Simulation summary

Crystal, Space group, Case, Method, Remark, Computed electronic band gap [eV], observed
monoclinic V2MoTe6, "C2/m, #12", -, DFT (LDA), -, 0.00, -
hexagonal PtNi3Si2, "P-6m2, #187", at 3 GPa, HSE12, -, 0.00, -
NaLiSnTeO6, R3, -, WC, -, 2.90, -
perfluoromethane phase II, -, at 1 GPa, r2SCAN-L, -, 9.91, -
orthorhombic LaZn4Ga2, "Cmmm, #65", at 10 GPa, DFT-PBEsol, -, 0.00, -
rhombohedral calcium metastannate, "R-3, #148", -, DFT-HSE06, -, 4.75, "band gap 4.4 eV (powder, optical absorption)"
Sr2HgPBi, P21/m, -, DFT-HSE06, -, 0.19, -
WCr2PtC, P4/mmm, +0.5% biaxial strain in the (001) plane, DFT-HSE06, -, 0.00, -
monoclinic PbSn2ZnS4, "P2/m, #10", on the lattice of PbSn2ZnSe4, DFT-r2SCAN, -, 0.17, -
tetragonal U4Te3O4, "I4/mmm, #139", -, PBEsol+SOC, doubtful, 0.00, -
K2Li2HfS4, C2/m, +1.12% shear strain between [010] and [001], GAM, -, 1.72, -
monoclinic K7Ag5Sb4O16, "P2, #3", -, DFT-HSE06, -, 2.42, -
monoclinic Mg2Cd3SeTe4, "Cm, #8", -, GW (G0W0@r2SCAN), -, 2.34, -
ZrMoWO8, Cm, -1.5% uniaxial strain along [010], GW (G0W0@HSE06), -, 5.03, -
trigonal Cd2Hg2STe3, "P3m1, #156", -1% biaxial strain in the (0001) plane, PBE0-1/3+SOC, -, 1.01, -
monoclinic TaCl3Br, "C2/m, #12", -, HSE06+D3(BJ), -, 2.09, -
IrF4, Fdd2, at 7.5 GPa, HSE12s, -, 2.17, -
trigonal zinc monosulfide, "P3m1, #156", -0.8% biaxial strain in the (11-20) plane, DFT-r2SCAN, -, 2.75, "unstrained ZnS (β, zincblende, F-43m): band gap 3.84 eV"
tetragonal Mg4In3Sn, "P4/mmm, #123", on the lattice of Mg4In3Ga, DFT-HSE06, -, 0.00, -
triclinic W6Mo3Cr3C7N5, "P1, #1", +1% biaxial strain in the (001) plane, DFT-HSE06, -, 0.00, -
Ca4Ti3O10, I4/mmm, -, SCAN0, -, 4.51, -
rhombohedral Y2Ru3Cu, "R-3m, #166", -, DFT-r2SCAN, -, 0.00, -
triclinic C16H48Ge4Al2P2, "P-1, #2", -, SOGGA, -, 3.81, -
Pt3PdCo4, P4mm, no spin, DFT-HSE06, -, 0.00, -
orthorhombic RhNi3, "Pmmn, #59", -, HSEsol, doubtful: the cell isn't fully relaxed, 0.00, -
tetragonal V3Mo4, "I4/mmm, #139", +1.5% biaxial strain in the (110) plane, MS-PBEl, -, 0.00, -
HfZr4Zn5, P4/mmm, -1.6% uniaxial strain along [100], DFT-HSE06, -, 0.00, -
cubic KFeO3, "Pm-3m, #221", -, DFT-HSE06, -, 0.00, -
orthorhombic Ga5Al3P8, "Amm2, #38", -3% uniaxial strain along [001], DFT-PBEsol, -, 1.16, -
Ga2TaPO8, Cmmm, at 6 GPa, DFT-r2SCAN, -, 1.88, -
monoclinic GeSiO4, "Cc, #9", -, AM05, -, 4.45, -
orthorhombic Ba3SrNi4O8, "Imm2, #44", -1% uniaxial strain along [001], DFT-HSE06, -, 3.00, -